In the lab, ZnAs (Pbca) shows a thermal conductivity of 2 W/(m K) (295 K, total conductivity measured at 2-400 K). We ran r²SCAN on CdSb-type zinc monoarsenide (temperature: 300) and found that its largest principal value of the r2SCAN BTE lattice thermal conductivity tensor at 300 K is 3.62 W m-1 K-1, its isotope-pure κph at T = 300 K, averaged over directions (BTE, r2SCAN) is 3.38 W m-1 K-1, its four-phonon contribution to the total scattering rate of heat-carrying phonons at 300 K (BTE, r2SCAN) is 8.4 %, its Λ at κ_cum/κL = 0.5 (r2SCAN phonon BTE, 300 K) is 93.7 nm, its lattice contribution to the thermal conductivity along a at 300 K (Boltzmann transport, r2SCAN functional) is 2.88 W m-1 K-1 and its lattice thermal conductivity along the b axis at 300 K (BTE, r2SCAN) is 3.62 W m-1 K-1.

We ran r2SCAN+rVV10 on the (11-26) facet of rhombohedral Po2Te3 [R-3m, #166] and found that its surface energy per unit area is 0.36 J/m2.

When scheelite-type cerium(IV) germanate (temperature: 300) is calculated with r²SCAN, the largest principal value of the r2SCAN BTE lattice thermal conductivity tensor at 300 K is 7.53 W m-1 K-1, the isotope-pure κph at T = 300 K, averaged over directions (BTE, r2SCAN) is 7.10 W m-1 K-1, the four-phonon contribution to the total scattering rate of heat-carrying phonons at 300 K (BTE, r2SCAN) is 3.1 %, the Λ at κ_cum/κL = 0.5 (r2SCAN phonon BTE, 300 K) is 31.5 nm, the lattice contribution to the thermal conductivity along a at 300 K (Boltzmann transport, r2SCAN functional) is 7.53 W m-1 K-1 and the lattice thermal conductivity along the b axis at 300 K (BTE, r2SCAN) is 7.53 W m-1 K-1.

When BPO4 (tetragonal I-4) is measured, the electronic permittivity is 2.7 (single crystal, in the basal plane, 300 K, FTIR reflectivity). When berlinite-type boron phosphate is calculated with r²SCAN, the high-frequency dielectric constant ε∞ (r2SCAN) is 2.71.

When trigonal K2BaS2 [P-3m1, #164] is calculated with HSE06, the cell volume per atom is 32.8 Å³ per atom.

We ran r²SCAN on ScTeSe [P-1] and found that its shear modulus is 25 GPa and its tensile modulus is 64 GPa.

When triclinic Mg2HfZr3N6 [P-1, #2] is calculated with r²SCAN, the ρ_calc is 7.05 g/cm³, the energy relative to the most stable decomposition products is 18 meV per atom, the cohesion energy is 6.38 eV per atom and the DOS at the Fermi level is 0.15 per eV per atom.

When hexagonal NaMn2Te3 [P6_3/mmc, #194] is calculated with r²SCAN, the bulk modulus K is 40 GPa.

When HfNb5InSb [Pmm2] is calculated with r²SCAN, the ρ_calc is 9.59 g/cm³, the cohesion energy is 5.62 eV per atom and the DOS at the Fermi level is 1.314 per eV per atom.

When trigonal NaIn2S3 [P-3m1, #164] is calculated with r²SCAN, the E_f is -0.91 eV per atom.

We ran r²SCAN on the (001) facet of orthorhombic KAu2Tl [Pmma, #51] and found that its vacuum work function is 2.72 eV.

When tetragonal CaAg6 [I4/mmm, #139] is calculated with PBEsol, the electrical resistivity of a square nanowire 8 nm wide at 300 K is 18.2 μΩ cm.

We ran Boltzmann equation in PET-MAD, on a structure that the potential relaxed and DFT didn't, with Ca's mass set to 173 on monoclinic Ba2CaSc2S6 [C2/c, #15] (temperature: 300, mass of: Ca, mass: 173.0) and found that its orientationally averaged κph at T = 300 K from the BTE with a machine-learned force field and an artificial mass for one element is 0.91 W m-1 K-1, its largest eigenvalue of the κl tensor at 300 K (Peierls–Boltzmann equation, machine-learned force field, mass of one species rescaled) is 1.52 W m-1 K-1, its lattice thermal conductivity along the least conductive direction at 300 K (BTE, machine-learned potential, atomic mass of one element changed) is 0.54 W m-1 K-1, its ratio of κph along the most conductive direction to that along the least conductive at 300 K with one element assigned a different mass (Boltzmann transport, ML force field) is 2.83, its directionally averaged lattice thermal conductivity of the isotopically pure crystal at 300 K from the Boltzmann transport equation using a machine-learned interatomic potential, with a modified mass for one element is 0.91 W m-1 K-1 and its phonon ⟨Γ/ω⟩ at 300 K (MLIP, BTE, modified mass for one element) is 4.94 %.

We ran r²SCAN on tetragonal Sr2BiO [P4/nmm, #129] and found that its E_f is -1.85 eV per atom.

When the (100) facet of cubic germanium telluride is calculated with r²SCAN, the ionization energy is 4.41 eV.

When PtS [P6222] (temperature: 300) is calculated with Boltzmann equation in PET-MAD, on a structure that the potential relaxed and DFT didn't, the average lattice thermal conductivity at 300 K from the Boltzmann transport equation with a machine-learned potential is 31.04 W m-1 K-1, the κL along the highest-κL direction (BTE, MLIP, 300 K) is 32.26 W m-1 K-1, the LTC in the most thermally resistive direction at 300 K from the phonon Boltzmann equation with MLIP force constants is 28.62 W m-1 K-1, the highest-to-lowest directional ratio of lattice thermal conductivity κl at 300 K obtained by solving the BTE with a machine learning potential (MLP) is 1.13, the average isotopically pure lattice thermal conductivity at 300 K (BTE, machine-learning potential) is 32.23 W m-1 K-1 and the average phonon linewidth-to-frequency ratio at 300 K from the Boltzmann transport equation with a machine-learned interatomic potential is 0.41 %.